When Cu₃Sn (P6₃/mmc, no. 194) is calculated with MACE-MPA-0 (machine-learned potential), the atomic volume is 14.5 A^3/atom. As measured, Cu3Sn (Cmcm) has a volume of 14.29 Å³/atom (293 K, diffraction).
When the (110) surface of FeCo2NiB2 (Fmm2) (3.6 Å film) is calculated with DFT (PBEsol), the mean nearest-neighbour distance is 1.958 angstrom, the film thickness measured between the outermost atomic centers is 2.368 angstrom and the closest atom–atom distance is 1.827 angstrom.
When Sc₃BTl (Pm3̄m, no. 221) is calculated with DFT (r2SCAN), the atomic volume is 20.5 A^3/atom. When it is measured, the volume is 18.47 Å³/atom (diffraction).
When the (11-20) surface of NbSiC2 (R3m) (4.8 Å film) is calculated with DFT (PBEsol), the mean nearest-neighbour distance is 1.885 angstrom, the film thickness measured between the outermost atomic centers is 3.332 angstrom and the closest atom–atom distance is 1.817 angstrom.
When the (100) surface of NiPtGeSi (Pmn21) (5.3 Å film) is calculated with DFT (PBE) (remark: doubtful: it includes the strain energy of another functional's geometry), the specific surface energy is 1.42 J/m2.
We ran DFT (PBEsol) on PbAl₂O₄ (lead aluminate) (Ama2, no. 40) and found that its atomic volume is 14.2 A^3/atom. Experimentally, it has a volume of 14.14 Å³/atom (diffraction).
We ran DFT (PBE) on a sheet of NbWS₄ (Cm, no. 8) (1 monolayer) and found that its work function φ is 5.88 eV.
When Pb₂Zr₂Se₅S (Pm, no. 6) is calculated with rev-vdW-DF2 (remark: doubtful: the average over energy may be far from the value at the Fermi level itself, and can even change the other way), the electronic density of states near the Fermi level (within about 0.4 eV) is 0.258 states/eV per atom.
We ran rev-vdW-DF2 on Bi substituting for Sb (site 2 of 2) in a sheet of GeSb2Se4 (1 in 8) (remark: doubtful) and found that its ionization potential (IP) is 5.83 eV.
We ran DFT (PBE) on a neutral Sn interstitial (Snᵢ) in SnSi₂Ge₃ (P3m1, no. 156) (vs. pure elements, 24 atoms/cell) and found that its formation energy is 3.29 eV.
When the AgCuO (100) surface (P4₃22, no. 95) (slab thickness = 13.2 Å) is calculated with LAK (remark: doubtful: it includes the strain energy of another functional's geometry), the specific surface energy is 0.94 J/m2.
When an As-for-Si substitution (As_Si) (9-fold site) in Ta₅Si₃ (pentatantalum trisilicide) (Fmmm, no. 69) (site fraction 1/12) is calculated with DFT (PBE), the electronic density of states near the Fermi level (within about 0.4 eV) is 0.385 states/eV per atom.
We ran DFT (PBE) on Al₁₃Os₄ (P1̄, no. 2) and found that its electronic density of states near the Fermi level (within about 0.4 eV) is 0.255 states/eV per atom.
When a (10-10) film of Ti2O (about 10 Å thick) is calculated with PBEsol+U, the work function φ is 3.80 eV.
When a B-for-C substitution (B_C) (site 4 of 4) in ordered Ge₀.₂₅Si₀.₇₅C (P3m1, no. 156) (site fraction 1/16) is calculated with GFN1-xTB (tight binding), the calculated widest DOS gap near the Fermi level EF is 2.110 eV and the calculated energy separation between the highest filled and lowest empty states is 0.000 eV.
We ran DFT (LDA) on LiAg₃ (Fmmm, no. 69) and found that its a is 5.570 angstrom, its b-axis lattice constant is 5.585 angstrom, its lattice constant c is 7.887 angstrom, its ρ is 8.948 g/cc, its mean nearest-neighbour distance is 2.785 angstrom and its average distance d_avg from Ag to the 12 nearest atoms is 2.789 angstrom.